Computed values

Experimentally, GeS2 (I-42d) at ambient pressure has a volume of 22.88 Å³/atom (diffraction).
Task: estimate the BEEF-vdW result for GeS2 (I-42d, #122) (at 2 GPa).
Answer: volume 23.3 Å³ per atom

Q: What does PET-MAD-S 1.6 (machine-learned potential) give for SrB2PtO6 (R-3, #148)?
A: The volume is 11.6 Å³ per atom.